crystal & symmetry & system & theory & remark & result & observed \\
\hline
ScLaO3 & P3m1 & - & DFT (PBE) & - & formation energy -3.32 eV per atom & - \\
CrSbO4 & Cmcm & - & r2SCAN meta-GGA & not the ground state & volume 12.2 Å³ per atom & - \\
matlockite PbFCl & - & at p = 4 GPa & DFT (PBE) & doubtful & hole mass (harmonic mean over directions) 0.893 m_e & - \\
NbSiC2 & P3m1 & - & PET-OMat-S (machine-learned potential) & - & volume 12.5 Å³ per atom & - \\
cubic K2TeBr6 & Fm-3m & - & r2SCAN meta-GGA & - & volume 34.6 Å³ per atom & volume = 34.47 Å³/atom (diffraction) \\
cubic InN & - & uniaxial ε_[111] = +2%, ε⊥ = 0 & DFT (PBE) & without LO-TO splitting & highest zone-center phonon frequency 425 cm⁻¹ & InN (F-43m): highest zone-centre phonon = 457 cm⁻¹ (film, Raman scattering) \\
SnCo2LuGe & I4mm & - & PET-OMat-S (machine-learned potential) & - & formation energy -0.37 eV per atom & - \\
ordered Ga0.75Al0.25N & Pm & - & DFT (PBEsol) & - & mean electron effective mass 0.21 electron masses & - \\
V6SiAs & Pm-3 & - & r2SCAN meta-GGA & - & lattice constant a 4.698 Å; density 6.543 g/cm³; mean distance to the nearest neighbour 2.385 Å; shortest distance from Si to its first shell of neighbours 2.617 Å; longest distance from Si to its first shell of neighbours 2.617 Å & - \\
ordered W0.5Mo0.5O3 & Fm-3m & - & DFT (PBE) & - & lattice constant a 7.641 Å; density 5.596 g/cm³; mean distance to the nearest neighbour 1.908 Å; shortest distance from Mo to its first shell of neighbours 1.907 Å; longest distance from Mo to its first shell of neighbours 1.907 Å & - \\
Cs2FCl & R-3m & +2.4% equibiaxial strain in (0001) & DFT (PBEsol) & - & volume 33.4 Å³ per atom & - \\
ZrHf3CAs3 & Amm2 & - & PET-OMAD-S (machine-learned potential) & - & bulk modulus 138 GPa & - \\
demicheleite-(Cl) (BiSCl) & - & +1% (001) biaxial strain, out-of-plane dimension fixed & PBE0@PBE & - & calculated band gap 3.17 eV & unstrained BiSCl (Pnma): band gap = 1.89 eV (experimental value quoted from Springer Materials) \\
Sn5Ge3O8 & Imm2 & +2.25% biaxial strain in the (001) plane & rVV10 & - & energy relative to the unstrained cell 8.607 meV/atom; mean in-plane stress, positive in tension 3.399 GPa & - \\
IrHf3 & P63/mmc & at p = 5 GPa & r2SCAN meta-GGA & - & density of states within about 0.2 eV of the Fermi level 0.975 states/eV per atom & - \\
TiCoCu2Al2 & Amm2 & - & PET-OMat-S (machine-learned potential) & - & shear modulus (Hill average) 32.83 GPa; Young's modulus (Hill average) 91.01 GPa; Poisson's ratio (Hill average) 0.386; longitudinal speed of sound in a polycrystal 5.416 km/s; transverse speed of sound in a polycrystal 2.334 km/s; elastic Debye temperature 332.1 K & - \\